First-principles data

1. ScK2CsP2O8 (P-3m1), +2.4% uniaxial strain along [11-20], other dimensions held: HSEsol computed minimum direct band gap 6.187 eV, strain energy Es 4.281 meV atom⁻¹, uniaxial normal stress (compression negative) 3.870 GPa
2. Ga3In4P3As4 (R3m), -1.5% uniaxial strain along [0001]: PBE0 computed minimum direct band gap 1.379 eV, strain energy Es 2.212 meV atom⁻¹, uniaxial normal stress (compression negative) -1.897 GPa
3. CaSr3S4 (Cmmm): LDA ΔEf -2.46 eV atom⁻¹
4. CuBa2LiAs2 (P-6m2), on the lattice of LiBa2CuSb2: HSE12s computed minimum direct band gap 0.762 eV
5. AlInCdSe4 (I-4): PET-OMat-S (machine-learned potential) (remark: without LO-TO splitting) highest phonon wavenumber at q = 0 (without LO–TO splitting) 351 cm⁻¹
6. Mg3Rh2CuIn3 (P-62m): PBEsol (remark: without LO-TO splitting) highest phonon wavenumber at q = 0 (without LO–TO splitting) 276 cm⁻¹
7. TiCu3 (Fm-3m): r²SCAN calculated density 7.857 g/cm3, mean nearest-neighbour distance 2.539 Å, lattice parameter a 5.864 Å, average Ti-site bond length (12 nearest neighbors) 2.670 Å
8. Zn2Cd2MgO5 (R3m), -1% biaxial strain in the (10-10) plane: HSE06 strain along the (10-10) plane normal 1.151 %
9. AgInCl4 (I-4), on the lattice of NaInCl4: r²SCAN (remark: doubtful) lowest Γ-point phonon frequency excluding acoustic modes (imaginary reported as negative) 20.79 cm⁻¹
10. CuIrBa2 (R3m), at 2 GPa: HSE06 (remark: without LO-TO splitting) highest phonon wavenumber at q = 0 (without LO–TO splitting) 195 cm⁻¹
11. SnZnCu2S3Se (P1), -1% uniaxial strain along [010]: r²SCAN lattice parameter a 5.501 Å, lattice parameter b 5.430 Å, lattice constant c 6.719 Å, calculated density 4.913 g/cm3, mean nearest-neighbour distance 2.333 Å, shortest center-to-vertex distance in the Sn coordination polyhedron 2.445 Å
12. In2Au (Fm-3m), -1.6% uniaxial strain along [111]: HSE06 density of electronic states g(E) within roughly 0.2 eV on either side of the Fermi level 0.305 states/eV per atom, avg. Fermi velocity vF 13.72 10⁵ m/s, strain energy Es 1.138 meV atom⁻¹, uniaxial normal stress (compression negative) -1.131 GPa
13. PbZrCaO5 (P-1): MN15-L computed Eg 2.26 eV
14. Ti3Zr3Ge2P (P-62m): r²SCAN ΔEf -1.02 eV atom⁻¹
15. La3PbO2 (Fmmm): MS-B86bl density of electronic states g(E) within roughly 0.4 eV on either side of the Fermi level 0.421 states/eV per atom
16. TaScB4 (Immm): LDA density of electronic states g(E) within roughly 0.2 eV on either side of the Fermi level 0.124 states/eV per atom
17. BaHfS3 (R-3c): HSE06 computed Eg 1.99 eV
18. Cu2Zr2Si2AsP (P4mm): PBEsol (remark: without LO-TO splitting) highest phonon wavenumber at q = 0 (without LO–TO splitting) 328 cm⁻¹
19. GaHf2P (P63/mmc): PBEsol volume per atom 18.6 Å³ per atom
20. Zn3Be2Se4Te (R3m): M06-SX computed Eg 2.67 eV
21. CoPtGeSi (Pmc21): r²SCAN density of electronic states g(E) within roughly 0.2 eV on either side of the Fermi level 0.194 states/eV per atom
22. SnOsMn2 (F-43m): PBEsol (remark: doubtful) bulk elastic modulus 201 GPa
23. lead hafnate (PbHfO3) (Ima2): PBEsol+U computed Eg 2.00 eV; vs measured: PbHfO3 (perovskite, Pbam): band gap = 3.4 eV (optical measurement)
24. Au2Ag6TeSe3 (R3): PBEsol bulk elastic modulus 66 GPa